* cubic tantalum carbide (100) on cubic Ca3BiN(100): r²SCAN+rVV10 (remark: this method failed a lab check: work of separation) work of separation W_sep 1.29 J m-2
* Sb on amorphous HfO2: r2SCAN meta-GGA (remark: a learned potential made the glass) Φm,vac (separated metal slab) 4.38 eV, work of separation W_sep without relaxation 0.334 J m-2
* arsenene/tin selenide bilayer: r²SCAN+rVV10 with HSE06 band edges (remark: this method failed a lab check: barrier for holes) hole barrier from SnSe into arsenene 0.930 eV
* AlLi2F5 in #63: r2SCAN meta-GGA minimal coincident interface area (MCIA) with Ge(001) at 2% tolerance 193 Å², strain ε at the optimal simple lattice match with Ge(001) 12.9 %
* tetragonal copper aluminum disulfide (103) on tetragonal copper indium sulfide (103): r²SCAN+rVV10 work of separation W_sep 1.83 J m-2, shortest interatomic distance across the interface 2.27 angstrom, interface dipole -0.0542 eV
* fcc gold(111) on rhombohedral barium hexafluorostannate (11-20): r²SCAN+rVV10 shortest interatomic distance across the interface 2.69 angstrom, interface dipole 0.155 eV
* P-6m2 InSe(0001) on Pnma GeS(001): r²SCAN+rVV10 with HSE06 band edges hole barrier from InSe into GeS -0.606 eV, electron barrier from GeS into InSe -1.19 eV
* Cs3Rb(SeO3)2 in P-3m1: HSE06 hybrid DFT calculated lowest direct bandgap 5.64 eV, calculated energy gap including spin-orbit interaction 5.54 eV
* Sc4C2S in #63: r2SCAN meta-GGA calculated Eg 0.00 eV
* cubic nickel monoaluminide (110)/cubic gallium arsenide (110) interface: r²SCAN+rVV10 with HSE06 band edges (remark: this method failed a lab check: a barrier's change between two metals on one substrate) n-type SBH 0.633 eV, p-type SBH 0.672 eV [expt.: NiAl on GaAs: Schottky barrier for electrons = 0.73 eV (n-type)]
* cubic magnesium selenide (100) covered by rock-salt lithium fluoride (100): r²SCAN+rVV10 with HSE06 band edges hole barrier from LiF into MgSe -5.64 eV, electron barrier from MgSe into LiF 3.67 eV
* fluorite calcium fluoride (110) covered by tetragonal BaCu2O2(001), fit 2: r²SCAN+rVV10 with HSE06 band edges hole barrier from BaCu2O2 into CaF2 4.97 eV, electron barrier from CaF2 into BaCu2O2 -1.94 eV
* Zn3TeS2 in #9: r2SCAN meta-GGA crystal density 4.81 g/cm^3, energy above the lowest-energy combination of other phases 42 meV/atom, cohesive energy (E_coh) 2.89 eV atom⁻¹
* cuprite cuprous oxide (110) covered by orthorhombic scandium(III) telluride (001): r²SCAN+rVV10 with HSE06 band edges hole barrier from Sc2Te3 into Cu2O 0.671 eV, electron barrier from Cu2O into Sc2Te3 -0.953 eV
* platinum monogermanide/boron phosphide (110) metal-semiconductor junction: r²SCAN with HSE06 band edges (remark: this method failed a lab check: a barrier's change between two contacts on one III–V crystal; this method failed a lab check: a barrier's change between two nitrides or other such compounds on Si or Ge) n-type SBH 1.35 eV, p-type SBH 0.593 eV
* fcc gold(111) on tetragonal XeIF7(112): r²SCAN+rVV10 (remark: this method failed a lab check: work of separation) work of separation W_sep 0.326 J m-2
* fcc copper(111) on rhombohedral calcium hexafluoroplatinate (12-32): r²SCAN+rVV10 (remark: this method failed a lab check: work of separation) work of separation W_sep 0.767 J m-2
* CdBaAsF in #129: r²SCAN+rVV10, without spin-orbit coupling, over all directions electron band mass 0.27 m₀
* tetragonal AlInAs2(100) [zincblende (110)] covered by orthorhombic lanthanum indate (001): r²SCAN+rVV10 with HSE06 band edges hole barrier from LaInO3 into AlInAs2 -2.55 eV, electron barrier from AlInAs2 into LaInO3 0.401 eV
* Pm-3m LaZn(111) on Fm-3m Au(111): r²SCAN+rVV10 work of separation W_sep 2.93 J m-2, shortest interatomic distance across the interface 2.59 angstrom, work function difference (LaZn minus Au) -2.74 eV
* NbTiC2 in #166: r²SCAN with HSE06's edges electron Schottky barrier at the interface with GaN(10−10) from r2SCAN using HSE06 band edges 1.28 eV, ΦBp on GaN(10−10) (r2SCAN, HSE06 band edges) 1.92 eV
* cubic titanium nitride (100) on orthorhombic potassium niobate (010): r²SCAN+rVV10 shortest interatomic distance across the interface 1.89 angstrom, interface dipole -1.25 eV
* molybdenum disulfide monolayer/ruthenium(10-11): r²SCAN+rVV10 with HSE06 band edges (remark: this method failed a lab check: a barrier's change between two contacts, against spectra) n-type SBH 0.896 eV, p-type SBH 1.18 eV
* tetragonal calcium peroxide (001) on orthorhombic silver metagermanate (001): r²SCAN+rVV10 work of separation W_sep 0.752 J m-2, shortest interatomic distance across the interface 2.25 angstrom, interface dipole -1.27 eV
* Mo0.25W0.75Te2/platinum ditelluride bilayer: r²SCAN+rVV10 with HSE06 band edges electron barrier from PtTe2 into Mo0.25W0.75Te2 0.227 eV
* hexagonal hafnium diboride (10-11) on orthorhombic ruthenium diboride (100): r²SCAN+rVV10 work of separation W_sep 3.81 J m-2, shortest interatomic distance across the interface 1.81 angstrom, work function difference (HfB2 minus RuB2) -0.796 eV
* aluminum tantalate in #12: r2SCAN meta-GGA atomic volume 11.8 Å³/atom [expt.: volume = 11.73 Å³/atom (diffraction)]
* tungsten diselenide monolayer/purple plague (111): r²SCAN+rVV10 ideal work of separation (unrelaxed) 0.501 J m-2, monolayer–substrate separation 2.76 angstrom, contact work function 4.41 eV, vacuum level shift on adding the 2D layer -0.171 eV
* trigonal lanthanum oxysulfide (01-11) covered by tetragonal thorium oxyselenide (001): r²SCAN+rVV10 with HSE06 band edges hole barrier from ThOSe into La2O2S 0.860 eV, electron barrier from La2O2S into ThOSe -1.91 eV
* cubic indium phosphide (110) covered by rhombohedral RbLuSe2(10-14): r²SCAN+rVV10 with HSE06 band edges hole barrier from RbLuSe2 into InP -0.0924 eV, electron barrier from InP into RbLuSe2 1.18 eV
* orthorhombic magnesium tetraboride (001) covered by rhombohedral thallium bismuth telluride (01-12), fit 3: r²SCAN+rVV10 with HSE06 band edges hole barrier from TlBiTe2 into MgB4 -0.754 eV, electron barrier from MgB4 into TlBiTe2 -1.23 eV
* Cu3Ir/a-ZrO2 interface: r²SCAN with HSE06 band edges (remark: a learned potential made the glass; doubtful) p-type SBH 3.81 eV